We ran rVV10 on the hafnium tantalum nitride Hf3TaN4 in No. 166 (remark: doubtful: it includes the strain energy of another functional's geometry) and found that its energy of formation is -1.54 eV per atom.
We ran revPBE on InBPAs in R3m and found that its energy of formation is 0.11 eV per atom.
When the zirconium tin telluride ZrSn3Te8 in No. 166 is calculated with AM05, the energy of formation is -0.26 eV per atom.
When a two-dimensional (2D) nanosheet of MoWS2Te2 is calculated with DFT-PBEsol, the energy of formation is -0.50 eV per atom.
We ran PW91 on AlGaAs2 in F-43m (remark: doubtful: it includes the strain energy of another functional's geometry) and found that its energy of formation is -0.43 eV per atom.
When the sodium tungsten oxide NaW3O9 in No. 191 is calculated with DFT (LDA) (remark: doubtful: it includes the strain energy of another functional's geometry), the energy of formation is -2.53 eV per atom.
When the aluminum telluride Al6Te7 in No. 11 is calculated with DFT-r2SCAN (remark: doubtful: it includes the strain energy of another functional's geometry), the energy of formation is -0.31 eV per atom.
When AlB2N3 in No. 63 is calculated with DFT (LDA) (remark: doubtful: it includes the strain energy of another functional's geometry), the energy of formation is -1.22 eV per atom.
We ran DFT-PBE on the calcium bismuth tantalum oxide Ca2BiTaO6 in No. 14 and found that its energy of formation is -2.42 eV per atom.
When the zirconium niobium germanide ZrNbGe2 in No. 71 is calculated with DFT-PBE (remark: doubtful: it includes the strain energy of another functional's geometry), the energy of formation is -0.41 eV per atom.
When the nickel bismuth vanadium oxide NiBi2VO6 in No. 146 is calculated with PBE+U, the energy of formation is -1.81 eV per atom.
When In2AlPSb2 in Imm2 is calculated with DFT-PBEsol, the energy of formation is -0.12 eV per atom.
We ran optB86b-vdW on CoZnOTe in No. 160 (remark: doubtful: it includes the strain energy of another functional's geometry) and found that its energy of formation is -0.57 eV per atom.
We ran DFT (LDA) on the Ti-Mn-Co compound Ti2MnCo in No. 123 and found that its energy of formation is -0.47 eV per atom.
We ran DFT-r2SCAN on CaTiMoO6 in P312 and found that its energy of formation is -2.89 eV per atom.
We ran DFT-PBE on CrVO4-type ferric phosphate (remark: not the ground state) and found that its energy of formation is -1.77 eV per atom. Experimentally, FePO4 (phase not stated) has a formation enthalpy of -299.6 kcal/mol (298 K).
When the lithium tantalum arsenide Li7TaAs4 in No. 15 is calculated with DFT-PBE (remark: doubtful: it includes the strain energy of another functional's geometry), the energy of formation is -0.69 eV per atom.
When SrHfO3 (strontium hafnate) in No. 127 is calculated with DFT-PBE, the energy of formation is -3.40 eV per atom. Experiment gives SrHfO3 (monoclinic) a formation enthalpy of -1827 kJ/mol, or -3.787 eV/atom.
We ran AM05 on the titanium platinum nickel silicide Ti2PtNiSi2 in No. 11 (remark: doubtful: it includes the strain energy of another functional's geometry) and found that its energy of formation is -1.02 eV per atom.
When SrSi2 (strontium disilicide) in No. 166 is calculated with MACE-MPA-0 (machine-learned potential), the energy of formation is -0.32 eV per atom. In the lab, SrSi2 (I41/amd) shows a formation enthalpy of -120.9 kJ/mol, or -0.4177 eV/atom (298 K, Knudsen effusion mass spectrometry and weight loss).
When Sn2Zn3SeTe4 in No. 8 is calculated with DFT-PBE (remark: doubtful: it includes the strain energy of another functional's geometry), the energy of formation is -0.26 eV per atom.
When the indium copper oxide InCu7O4 in No. 12 is calculated with revTPSS (remark: doubtful: it includes the strain energy of another functional's geometry), the energy of formation is -0.25 eV per atom.
We ran PET-OMat-S (machine-learned potential) on the Mn-Cu-Sn compound Mn3Cu3Sn2 in No. 99 and found that its energy of formation is 0.07 eV per atom.
We ran DFT-PBE on RbPbInP2 in P-4m2 and found that its energy of formation is -0.11 eV per atom.